DFT results

Compound & Space group & System & Method & Remark & Result & lab value \\
\hline
Sr$_{2}$C$_{3}$ & #12 & substitutional N on the C site (N$_{\mathrm{C}}$) & the study of a defect (r2SCAN+rVV10, against HSE06's band edges) & - & defect's formation energy in mid-gap, under the growth that favours it 0.21 eV & - \\
ZrAg$_{2}$Al$_{5}$ & #99 & - & DFT (r2SCAN) & - & volume 16.8 Å³/atom & - \\
SrY$_{3}$Sc$_{4}$S$_{8}$ & #10 & - & DFT (r2SCAN) & - & energy of formation -2.17 eV/atom & - \\
Ta$_{2}$O$_{5}$ & #225 & - & DFT (r2SCAN) & - & electron self-trapping energy 0.22 eV; depth of the self-trapped electron's level 0.72 eV; self-trapping energy of an electron on a metal or metalloid 0.22 eV & - \\
AlZr$_{3}$Ti$_{5}$WO$_{20}$ & #2 & - & DFT (r2SCAN) & - & bulk modulus 196 GPa & - \\
Hf5As4 & Cmce & (010) surface & DFT (r2SCAN) & - & surface energy 1.36 J/m2 & - \\
CaAl2ThO6 & P21/m & - & G0W0@r2SCAN, before the exciton & - & calculated band gap by G0W0, before the exciton 7.48 eV & - \\
CsAlTa$_{4}$Te$_{4}$ & #83 & - & r2SCAN+rVV10 & - & density 7.77 g/cm³; energy above competing phases 45 meV/atom; cohesive energy 5.37 eV/atom; states at Fermi level 0.11 per eV per atom & - \\
La8Sc8SbAsSe20Br2 & P1 & (100) surface & DFT (r2SCAN) & - & surface energy 0.60 J/m2 & - \\
Sr2FeO3F & P4/nmm & - & r2SCAN+U & - & calculated band gap 2.79 eV & - \\
Zr$_{2}$Ni$_{2}$Sn & #127 & compare: mixture & DFT (LDA) & - & volume in LDA 16.25 Å³ per atom; formation energy in LDA -0.637 eV per atom & volume = 17.05 Å³/atom (diffraction) \\
Sr$_{4}$ON$_{2}$ & #10 & - & DFT (r2SCAN) & - & volume 21.8 Å³/atom & - \\
Sr$_{3}$Zn$_{2}$As$_{2}$Se$_{2}$ (0001) surface & #166 & - & r2SCAN+rVV10 & - & surface energy 0.67 J/m2 & - \\
Tl2TeO6 & P42/mnm & - & DFT-PBEsol & - & volume 13.5 Å³/atom & - \\
ordered Ba$_{0.5}$Ca$_{0.5}$ZrO$_{3}$ & #31 & - & DFT (r2SCAN) & - & density 5.43 g/cm³; energy above competing phases 41 meV/atom; cohesive energy 6.81 eV/atom & - \\
ordered In$_{1.5}$Al$_{0.5}$O$_{3}$ (1 1 1) surface & #206 & - & DFT (r2SCAN) & - & surface energy 1.00 J/m2 & - \\
BaLa$_{8}$ & #12 & - & r2SCAN+rVV10 & the magnetic order is undecided & largest atomic moment 0.13 μB; magnetisation 0.00 T; size of the spin polarisation at Fermi level 0.00 % & - \\
CsKAgNbS4 & C2/c & - & r2SCAN, without spin-orbit coupling, over all directions & - & mean electron mass 3.79 m_e & - \\
ordered TiW$_{0.5}$Mo$_{0.5}$C$_{2}$ & #186 & - & DFT (r2SCAN) & - & bulk modulus 323 GPa & - \\
CsSc$_{12}$Te$_{15}$ & #189 & - & r2SCAN+rVV10 & - & density 4.93 g/cm³; energy above competing phases 33 meV/atom; cohesive energy 4.59 eV/atom; states at Fermi level 0.31 per eV per atom & - \\
chalcopyrite CuGaTe$_{2}$ & #122 & - & r2SCAN+rVV10 & - & density 5.99 g/cm³; cohesive energy 3.36 eV/atom & density = 5.99 g/cm³ (chalcopyrite), cohesive energy = 3.239 eV per atom (heat of atomization) \\
CdInO(BO$_{3}$) & #62 & - & DFT (r2SCAN) & - & net moment 0.00 μB/atom & - \\
Ba$_{2}$Sc$_{8}$Mg$_{6}$Zr$_{8}$PdC$_{11}$ & #166 & - & DFT (r2SCAN) & - & surface energy of the lowest termination of the easiest face 0.42 J/m²; work function of the lowest termination of the easiest face 2.29 eV & - \\
Mn$_{4}$Pd & #87 & - & DFT (r2SCAN) & - & bulk modulus 97 GPa & - \\
InSe & P-3m1 & - & hybrid DFT (HSE06) & - & calculated least direct gap 0.98 eV; calculated band gap with spin-orbit coupling 0.95 eV & InSe (layered): smallest direct gap = 1.42 eV (optical); InSe (phase not stated): band gap = 1.3 eV (300 K) \\
LaZr$_{2}$N$_{4}$ & #62 & neutral vacant N site (Va$_{\mathrm{N}}$), at the N-rich extreme & DFT (r2SCAN) & - & defect formation energy -3.70 eV & - \\
ZnSiSe$_{2}$ & #62 & - & r2SCAN+rVV10 & - & density 4.47 g/cm³; energy above competing phases 115 meV/atom; cohesive energy 3.46 eV/atom & - \\
Ba$_{3}$GeO & #57 & - & r2SCAN+rVV10 & - & bulk modulus 43 GPa & - \\
Be$_{3}$Ga$_{2}$Si$_{6}$O$_{18}$ & #192 & - & DFT-PBEsol & - & shear modulus 66 GPa; Young's modulus 177 GPa & - \\
Bi$_{2}$CdO$_{4}$ & #12 & - & r2SCAN+D4 & - & volume 16.4 Å³/atom & Bi2CdO4 (I41/amd): volume = 17.49 Å³/atom (293 K, diffraction) \\
NiCrO4 & Cmcm & - & r2SCAN+rVV10 & - & bulk modulus 92 GPa & - \\
Cs$_{2}$Sn$_{2}$WN$_{4}$ (0001) surface & #148 & - & r2SCAN+rVV10 & - & surface energy 0.11 J/m2 & - \\